Crystal	Space group	Case	Functional	Remark	Result	observed
AlCu2AgO4	I-42m	-	r²SCAN	-	largest spin moment on one atom 0.675 μB	-
FeLaF6	Fm-3m	-0.8% biaxial strain in the (110) plane	SCAN	-	largest spin moment on one atom 4.306 μB	-
Mn2STe	Pmn21	at 1.5 GPa	r²SCAN	-	largest spin moment on one atom 4.475 μB	-
PbCuF6	R-3	-	HSE06	-	largest spin moment on one atom 0.876 μB	-
RuLiF6	P312	+1.2% biaxial strain in the (0001) plane	PBEsol	-	largest spin moment on one atom 1.716 μB; energy relative to the unstrained cell 0.575 meV/atom; mean in-plane stress, positive in tension 0.616 GPa	-
MoY3O6	R-3	-	r²SCAN	-	largest spin moment on one atom 1.987 μB	-
CoFCl	P2_1/m	-	LDA	-	largest spin moment on one atom 2.537 μB	-
V2Ba2Se2OF2	I4/mmm	+1.5% uniaxial strain along [100]	r²SCAN	not the ground state; doubtful: two programs disagree under PBEsol	largest spin moment on one atom 2.382 μB; energy relative to the unstrained cell 1.626 meV/atom; uniaxial stress, positive in tension 1.786 GPa	-
MoKCs2F6	Fm-3m	-	r²SCAN+D3(BJ)-ATM	-	largest spin moment on one atom 1.968 μB	-
K2V2Br5Cl	Amm2	on the lattice of Rb2V2Br5Cl	r²SCAN+rVV10	-	largest spin moment on one atom 2.607 μB	-
MnTiF6	R-3	-	WC	-	largest spin moment on one atom 4.390 μB	-
NiMg2O3	P-3m1	-	r²SCAN+rVV10	-	largest spin moment on one atom 1.670 μB	-
Ni4CaO8	R-3m	+0.5% biaxial strain in the (0001) plane	r²SCAN	-	largest spin moment on one atom 1.688 μB; energy relative to the unstrained cell 0.602 meV/atom; mean in-plane stress, positive in tension 1.662 GPa	-
NaScMnCl6	P312	-	r²SCAN+rVV10	-	largest spin moment on one atom 4.553 μB	-
CdMnIn2F6	Fm-3m	-	OFR2	not the ground state	largest spin moment on one atom 4.524 μB	-
CsCl-type CoSc	-	-	r²SCAN+SOC	-	largest spin moment on one atom 1.112 μB; largest orbital moment on one atom, in size 0.037 μB	-
Cd3MnSe4	P-42m	-	HSE06	-	largest spin moment on one atom 4.560 μB	-
AlTiCe2O6	R-3	-	HISS	-	largest spin moment on one atom 0.950 μB	-
GdBr2I	Cmcm	-	WC	-	largest spin moment on one atom 6.941 μB	-
InHgMoF6	P312	-	HSE06	doubtful: two programs disagree under PBEsol	largest spin moment on one atom 0.626 μB	-
RuLaBa2O6	R-3	+2% uniaxial strain along [0001]	r²SCAN	not the ground state	largest spin moment on one atom 1.822 μB; energy relative to the unstrained cell 1.858 meV/atom; uniaxial stress, positive in tension 1.803 GPa	unstrained RuLaBa2O6 (P-1): ordered moment 1.96 μB (powder, for Ru, neutron diffraction)
CuGeF6	P-1	-0.5% biaxial strain in the (001) plane	HSE06	-	largest spin moment on one atom 0.869 μB	-
Mn5S4Se	Cm	-	r²SCAN	not the ground state	largest spin moment on one atom 4.487 μB	-
CrAl2N3	C2/m	on the lattice of Sc2CrN3	PBE0	-	largest spin moment on one atom 2.807 μB	-